Computed values

hexagonal close-packed Ti, (0001) biaxial strain, ε = +1.6% by AM05 -> density of states N(E) averaged over approximately EF ± 0.2 eV 1.096 states/eV per atom, ⟨vF⟩ 2.676 10⁵ m/s, ħω_p (directional average) 3.949 eV, unscreened plasma energy in the basal plane 3.998 eV, intraband plasma frequency ωp (E ∥ c) 3.850 eV, bulk resistivity × MFP, directional mean 11.37 10⁻¹⁶ Ω m² [expt.: unstrained Ti (P63/mmc): plasma energy = 2.52 eV (Drude fit by eye to infrared optical constants)]
Rb3As (No. 194) by DFT (PBE) (remark: doubtful) -> density of states N(E) averaged over approximately EF ± 0.2 eV 0.075 states/eV per atom
Cu5Ca (No. 191) by r2SCAN meta-GGA -> density of states N(E) averaged over approximately EF ± 0.2 eV 0.408 states/eV per atom, ħω_p (directional average) 6.542 eV, unscreened plasma energy in the basal plane 5.535 eV, intraband plasma frequency ωp (E ∥ c) 8.193 eV, bulk resistivity × MFP, directional mean 9.688 10⁻¹⁶ Ω m², ρλ figure of merit for basal-plane transport 12.48 10⁻¹⁶ Ω m²
SnZnMg (No. 216) by DFT-LDA -> density of states N(E) averaged over approximately EF ± 0.2 eV 0.225 states/eV per atom, ⟨vF⟩ 9.071 10⁵ m/s, Hill shear modulus 27.67 GPa, polycrystalline Young's modulus (Hill) 72.10 GPa, second-order elastic constant C11 92.40 GPa, second-order elastic constant C12 45.22 GPa
fluorite-type Ga2Au by r2SCAN meta-GGA -> density of states N(E) averaged over approximately EF ± 0.2 eV 0.291 states/eV per atom, ⟨vF⟩ 11.58 10⁵ m/s, ħω_p (directional average) 7.726 eV, bulk resistivity × MFP, directional mean 10.48 10⁻¹⁶ Ω m²
Zr2HfN3 (No. 139) by optB88-vdW -> density of states N(E) averaged over approximately EF ± 0.2 eV 0.306 states/eV per atom
Al2W3Ta3 (No. 155) by rev-vdW-DF2 -> density of states N(E) averaged over approximately EF ± 0.2 eV 0.848 states/eV per atom
TaSb2 (No. 12) by DFT-LDA -> density of states N(E) averaged over approximately EF ± 0.2 eV 0.135 states/eV per atom
Sn2Ge (No. 225) by DFT-LDA -> density of states N(E) averaged over approximately EF ± 0.2 eV 0.393 states/eV per atom, ⟨vF⟩ 9.368 10⁵ m/s
AuLi3 (No. 225), [001] axis strained uniaxially by +3% by DFT (PBEsol) -> density of states N(E) averaged over approximately EF ± 0.2 eV 0.326 states/eV per atom, ⟨vF⟩ 7.355 10⁵ m/s, ħω_p (directional average) 5.978 eV, unscreened plasma energy in the basal plane 5.951 eV, intraband plasma frequency ωp (E ∥ c) 6.032 eV, strain energy 0.321 meV/atom
D022 Al3V, (001) plane strained biaxially by +3%, remaining dimensions unchanged by PW91 (remark: doubtful) -> density of states N(E) averaged over approximately EF ± 0.2 eV 0.231 states/eV per atom
nickeline (NiAs) (No. 194), (0001) biaxial strain, ε = +2% by r2SCAN meta-GGA -> density of states N(E) averaged over approximately EF ± 0.2 eV 0.560 states/eV per atom, ⟨vF⟩ 5.449 10⁵ m/s, strain energy 9.076 meV/atom, average of the two in-plane principal stresses (tension taken as positive) 4.882 GPa
bcc K by optB88-vdW -> density of states N(E) averaged over approximately EF ± 0.2 eV 0.670 states/eV per atom, ⟨vF⟩ 8.716 10⁵ m/s
LaTe (No. 225), using the InTe cell parameters by AM05 -> density of states N(E) averaged over approximately EF ± 0.2 eV 0.589 states/eV per atom, ⟨vF⟩ 7.574 10⁵ m/s
Zn2Nb (No. 227) by DFT (PBE) -> density of states N(E) averaged over approximately EF ± 0.2 eV 0.418 states/eV per atom, Hill shear modulus 104.2 GPa, polycrystalline Young's modulus (Hill) 256.2 GPa, second-order elastic constant C11 308.5 GPa, second-order elastic constant C12 81.87 GPa, second-order elastic constant C44 98.59 GPa
bcc Ba by DFT (PBE) -> density of states N(E) averaged over approximately EF ± 0.2 eV 1.268 states/eV per atom, ⟨vF⟩ 3.726 10⁵ m/s, Hill shear modulus 5.72 GPa, polycrystalline Young's modulus (Hill) 14.12 GPa, second-order elastic constant C11 11.85 GPa, second-order elastic constant C12 7.30 GPa [expt.: shear modulus = 5 GPa, Young's modulus = 12.7 GPa (bcc), C11 = 12.6 GPa (single crystal), C12 = 8 GPa (single crystal)]
TiH2 (No. 139), using the ZrH2 cell parameters by DFT (PBEsol) -> density of states N(E) averaged over approximately EF ± 0.2 eV 0.383 states/eV per atom, ⟨vF⟩ 2.386 10⁵ m/s
body-centered cubic Nb, at 6 gigapascals by r2SCAN meta-GGA -> density of states N(E) averaged over approximately EF ± 0.2 eV 1.432 states/eV per atom, ⟨vF⟩ 5.947 10⁵ m/s
SnCdS2 (No. 115), using the CdZnS2 cell parameters by rev-vdW-DF2 (remark: doubtful) -> density of states N(E) averaged over approximately EF ± 0.2 eV 0.163 states/eV per atom
rock-salt ScP (Fm-3m), at 8 GPa by DFT (PBEsol) -> density of states N(E) averaged over approximately EF ± 0.2 eV 0.133 states/eV per atom, ħω_p (directional average) 3.572 eV, bulk resistivity × MFP, directional mean 30.29 10⁻¹⁶ Ω m²
Pd2V (No. 71) by r²SCAN+rVV10 -> density of states N(E) averaged over approximately EF ± 0.2 eV 0.781 states/eV per atom, ⟨vF⟩ 4.267 10⁵ m/s
blue gold (In2Au) by PBE+D3(BJ) -> density of states N(E) averaged over approximately EF ± 0.2 eV 0.342 states/eV per atom, ⟨vF⟩ 11.54 10⁵ m/s
hexagonal SnTi3 by r2SCAN meta-GGA -> density of states N(E) averaged over approximately EF ± 0.2 eV 0.972 states/eV per atom
Cu2TaZr (No. 187) by r2SCAN meta-GGA -> density of states N(E) averaged over approximately EF ± 0.2 eV 0.573 states/eV per atom, ħω_p (directional average) 4.156 eV, unscreened plasma energy in the basal plane 4.381 eV, intraband plasma frequency ωp (E ∥ c) 3.664 eV, bulk resistivity × MFP, directional mean 15.51 10⁻¹⁶ Ω m², ρλ figure of merit for basal-plane transport 13.84 10⁻¹⁶ Ω m²